Simulation summary

Crystal & Symmetry & System & expt. & Theory & Remark & Result \\
\hline
TiSnSe4 & P3m1, no. 156 & uniaxial [0001] strain of +2.25% & - & r²SCAN+rVV10 & - & calculated band gap Eg 0.22 eV \\
TlGaSSe & - & isolated sheet & - & SCAN & doubtful & CBM depth below vacuum 4.13 eV \\
LiCuS & P6_3/mmc, no. 194 & - & - & PBE+D3 & - & harmonic average of the effective mass of holes over crystal directions 0.299 m_e \\
In3GaSe3S & P3m1, no. 156 & 2 GPa & - & rVV10 & - & wavenumber of the lowest-lying optical phonon at the Brillouin zone centre (negative if imaginary) 23.74 cm^-1 \\
Mg4Se3Te & Cm, no. 8 & +1.5% equibiaxial strain in (001) & - & DFT-PBEsol & - & calculated band gap Eg 1.97 eV \\
CaVO3 & Cmcm & - & - & DFT-r2SCAN & - & largest local spin magnetic moment μ_spin 1.025 Bohr magnetons \\
rutile VO2 & P42/mnm & +2% uniaxial strain along [001], other dimensions held & - & DFT-PBEsol & - & net spin moment 0.33 Bohr magnetons per atom \\
PbSi4C2Ge3 & R3m & +2.4% biaxial strain in the (0001) plane & - & rev-vdW-DF2 & - & (0001) out-of-plane strain -0.777 % \\
InGa3AlN5 & Cm & - & - & SevenNet-l3i5+D3(BJ) (machine-learned potential) & - & bulk modulus 166 GPa \\
Nb2O5 & P2/m, no. 10 & - & band gap = 3.1 eV (monoclinic, powder, diffuse reflectance spectroscopy) & GW (G0W0@PBEsol) & - & calculated band gap Eg 2.87 eV \\
Cu2GaAlO4 & P2/m, no. 10 & - & - & SevenNet-l3i5+D3(BJ) (machine-learned potential) & - & ΔHf -1.72 eV atom⁻¹ \\
CoNi3Cu2Sn2 & Pm, no. 6 & +2.4% equibiaxial strain in (010) & - & DFT-PBE & - & density of states N(E) averaged over approximately EF ± 0.2 eV 0.754 states/eV per atom; spin polarization near the Fermi level -23.21 %; largest local spin magnetic moment μ_spin 0.703 Bohr magnetons \\
melilite-type Ba2CoSi2O7 & - & magnetic moments reversed on every other (100) plane & - & DFT-r2SCAN & - & largest local spin magnetic moment μ_spin 2.652 Bohr magnetons \\
HgBa2Ca2Pd3O8 & P4/mmm, no. 123 & - & - & DFT-PBEsol & - & ΔHf -1.67 eV atom⁻¹ \\
3C-SiC & F-43m & at 2.5 GPa & SiC (F-43m) at ambient pressure: volume = 10.35 Å³/atom (diffraction) & LAK & - & mean atomic volume 10.3 A^3/atom \\
CrPCl & - & isolated sheet, uniaxial strain of +3% in the sheet plane, transverse to the shortest primitive vector, no Poisson relaxation & - & WC & - & net spin moment 0.67 Bohr magnetons per atom \\
shandite Co3Sn2S2 & - & -1% equibiaxial strain in (11-20) & unstrained Co3Sn2S2 (R-3m): volume = 15.54 Å³/atom (diffraction) & DFT-PBEsol & - & mean atomic volume 14.8 A^3/atom \\
cubic SrTiO3 & - & +0.75% equibiaxial strain in (001) & unstrained SrTiO3 (Pm-3m): volume = 11.85 Å³/atom (diffraction) & PET-MAD-S 1.6 (machine-learned potential) & - & mean atomic volume 12.0 A^3/atom \\
Ru2Br3I3 & Amm2, no. 38 & +2.4% equibiaxial strain in (100) & - & rev-vdW-DF2 & - & density of states N(E) averaged over approximately EF ± 0.2 eV 0.783 states/eV per atom \\
CuAlC2O6 & R-3, no. 148 & +1.5% equibiaxial strain in (0001) & - & DFT-r2SCAN & - & mean atomic volume 9.2 A^3/atom \\
K2In2Fe2O7 & P-31m, no. 162 & - & - & PBE+U & - & net spin moment 0.00 Bohr magnetons per atom \\
MgAl2O4 spinel & - & - & volume = 9.42 Å³/atom (diffraction) & MACE-MPA-0 (machine-learned potential) & - & mean atomic volume 9.7 A^3/atom \\
TaNb2TiCo8 & P3m1 & - & - & DFT-PBE & - & net spin moment 0.34 Bohr magnetons per atom \\
GeSnO4 & P-4m2 & - & - & DFT-PBE & - & wavenumber of the lowest-lying optical phonon at the Brillouin zone centre (negative if imaginary) 100.2 cm^-1 \\
GaAs & - & uniaxial [001] strain of -3% & - & RPBE & - & energy relative to the unstrained structure 4.919 meV per atom; tension-positive uniaxial stress -2.074 GPa \\
SrCaVO4 & I4mm, no. 107 & -2.4% strain along [001], no Poisson relaxation & - & DFT-PBEsol & - & density of states N(E) averaged over approximately EF ± 0.2 eV 0.341 states/eV per atom; spin polarization near the Fermi level 80.05 %; largest local spin magnetic moment μ_spin 0.504 Bohr magnetons; tension-positive uniaxial stress -6.486 GPa \\
Tb2NiSi2 & C2/m, no. 12 & - & - & DFT-PBE & - & mean atomic volume 19.1 A^3/atom \\
Zn4Te3S & Cc, no. 9 & P1 configuration, 42% heteroatomic pairs & - & PET-OMAD-S (machine-learned potential) & - & speed of sound (shear waves, polycrystal) 2.118 km/s; elastic-constant Debye temperature TD 238.9 K \\
ScMoMnCo & P4mm, no. 99 & - & - & DFT-PBE & - & density of states N(E) averaged over approximately EF ± 0.2 eV 0.866 states/eV per atom; average band velocity magnitude at EF 2.140 10⁵ m/s; spin polarization near the Fermi level 68.77 %; largest local spin magnetic moment μ_spin 1.064 Bohr magnetons \\
w-BN & P6_3mc, no. 186 & - & BN (cubic, F-43m): shear modulus = 409 GPa; BN (hexagonal, P63/mmc): Young's modulus = 84 GPa (ceramic, hot-pressed, parallel direction) & rev-vdW-DF2 & - & VRH shear modulus G 385.7 GPa; Hill Young's modulus EH 863.6 GPa; energy relative to the P63/mmc phase 11.61 meV per atom \\
ErAgSn & F-43m, no. 216 & - & - & SevenNet-0 (machine-learned potential) & - & wavenumber of the lowest-lying optical phonon at the Brillouin zone centre (negative if imaginary) 110.9 cm^-1 \\
SnSi2 & I-4m2 & -1.5% biaxial strain in the (001) plane & - & DFT (LDA) & - & mean atomic volume 23.2 A^3/atom \\